First-principles data

We ran RPBE on Bi substituting for Ta in a sheet of TaMoSe4 (25% Bi) and found that its density of states within about 0.4 eV of the Fermi level is 0.392 states/eV per atom.
We ran rVV10 on a Bi atom occupying a Te lattice site (Bi_Te) (site 4 of 4) in ordered Sn0.2Ge0.8S0.2Te0.8 [Cm] (1 in 12) and found that its lattice constant a is 7.337 Å, its lattice constant b is 4.210 Å, its lattice constant c is 18.89 Å, its mean distance from the doped site to its 3 nearest neighbours is 2.883 Å and its change in volume per atom is 0.504 %.
We ran PET-MAD-S 1.6 (machine-learned potential) on the (010) surface of Ti2HfCN2 [Immm] (6.6 Å film) and found that its surface energy is 1.59 J/m².
We ran HSE03 on a Br atom occupying a Cl lattice site (Br_Cl) (next to 2 Ti) in a sheet of TiZnO2Cl2 (1 in 8) (remark: doubtful) and found that its electron affinity is 4.96 eV.
We ran PBE0@PBE on Bi2SeS2 [Pm] and found that its calculated band gap is 1.52 eV.
When BiSbTe3 [R3m] is calculated with PET-OMat-S+D3(BJ) (machine-learned potential), the volume is 32.9 Å³ per atom.
We ran DFT-PBE on the (11-20) surface of Al2CO [R3m] (4.8 Å film) and found that its calculated band gap is 0.00 eV.
We ran DFT-PBE on the (100) face of BaSn intermetallic [Cmcm] (10.7 Å film) and found that its work function is 2.88 eV.
We ran PBE+D3(BJ) on the (11-20) surface of RbLuOS [R3m] (3.7 Å film) and found that its ionization energy is 4.84 eV.
When an isolated sheet of Li4OI2 [I4/mmm] (2 layers) is calculated with PBE+D3(BJ), the mean distance to the nearest neighbour is 2.185 Å, the height between the outermost atoms is 12.31 Å and the mean spacing of the layers is 7.575 Å.
When zirconium titanium nitride (ZrTi2N3) [C2/c] is calculated with MACE-MPA-0 (machine-learned potential), the bulk modulus is 243 GPa.
When a Ga atom occupying an Al lattice site (Ga_Al) in ordered In0.5Al0.5P [P-4m2] (1 in 8) is calculated with DFT-PBE, the substitution energy is 0.45 eV.
We ran DFT-r2SCAN on SiC [Ama2] and found that its density of states within about 0.2 eV of the Fermi level is 0.180 states/eV per atom.
When an isolated sheet of zirconium tin selenide (ZrSnSe4) [C2/m] (1 layer) is calculated with PBE+D3(BJ), the formation energy is -0.69 eV per atom.
We ran DFT-PBEsol on ordered In0.5Ga0.5Sb [C2] and found that its lattice constant a is 6.313 Å, its lattice constant b is 6.286 Å, its lattice constant c is 6.356 Å, its density is 5.636 g/cm³, its mean distance to the nearest neighbour is 2.706 Å and its mean distance from Ga to its 4 nearest neighbours is 2.674 Å.
When the (11-20) surface of Mo2N [R-3m] (7.3 Å film) is calculated with DFT (LDA), the calculated band gap is 0.00 eV. As measured, bulk Mo2N (phase not stated) has a band gap of 0 eV (a metal, no gap).
When the ordered AlAs0.75Sb0.25 (010) surface [Cm] (10.4 Å film) is calculated with DFT-PBE, the mean distance to the nearest neighbour is 2.490 Å, the distance between the film's outermost nuclei is 9.192 Å and the shortest distance between two atoms is 2.438 Å.
When the (001) face of tantalum titanium carbide (Ta2TiC3) [Immm] (14.1 Å film) is calculated with DFT-PBE, the work function is 4.04 eV.
We ran PBE0@PBE on an isolated sheet of epsilon-InSe (3 layers) and found that its calculated smallest direct gap is 1.937 eV. In experiments on InSe (P-6m2), the optical gap is 2.84 eV (film, 1 layer, 300 K, photoluminescence).
We ran rev-vdW-DF2 on a sheet of HfZrSe2Te2 [P2/m] (2 layers) and found that its work function is 5.14 eV.
When MoReP2I2 [Pmc2_1] is calculated with rev-vdW-DF2, the formation energy is -0.03 eV per atom.
When a neutral O self-interstitial (O_i) in silver copper aluminum oxide (AgCuAl2O4) [P-6m2] (32-atom cell) is calculated with DFT-PBE, the calculated widest gap near the Fermi level is 0.406 eV and the calculated gap between filled and empty levels is 0.000 eV.
When an isolated sheet of ordered GeS0.5Se0.5 [P2_1/m] (2 layers) is calculated with rev-vdW-DF2, the ionization energy is 4.87 eV. Measurements on GeS0.5Se0.5 (alloy, Pnma) find an ionisation energy of 5.6 eV (XPS).
We ran DFT-r2SCAN on Na3SbSe2S2 [Fmm2] and found that its mean electronic relative permittivity is 4.707 and its long-wavelength refractive index (mean over directions) is 2.170.
We ran DFT-PBE on CdZn2SSe2 [Cm] and found that its volume is 24.2 Å³ per atom.
When strontium cobalt arsenide (SrCo2As2) [I4/mmm] is calculated with DFT-r2SCAN (remark: doubtful: it includes the strain energy of another functional's geometry), the formation energy is -0.61 eV per atom.
We ran DFT-PBEsol on ordered In0.125Ga0.5Al0.375Sb0.5As0.5 [Pm] and found that its energy of mixing from InGa4Al3As8 and InGa4Al3Sb8 in the Pm structure is 29.41 meV/atom.
When a neutral P vacancy defect (Vac_P) in ScInNP [R3m] (28-atom cell) is calculated with DFT-PBEsol, the net spin moment of the cell is 0.973 μB and the largest spin moment on one atom is 0.160 μB.
When ordered MgGeCSe0.5S0.5 [Fmm2] is calculated with BLYP (remark: doubtful: it includes the strain energy of another functional's geometry), the formation energy is -0.07 eV per atom.
When MgCd2Zn3Se6 [P31m] is calculated with DFT (LDA), the volume is 23.9 Å³ per atom.
When Cu substituting for Cd in Zn2CdSb2P4 [P-42m] (1 in 4) is calculated with DFT (LDA), the density of states within about 0.4 eV of the Fermi level is 0.253 states/eV per atom.
When indium sulfide (InS) [P6_3/mmc] is calculated with PBE+D3(BJ), the electron effective mass is 0.14 electron masses. In experiments on InS (orthorhombic, Pnnm), the electron mass is 0.4 m_e.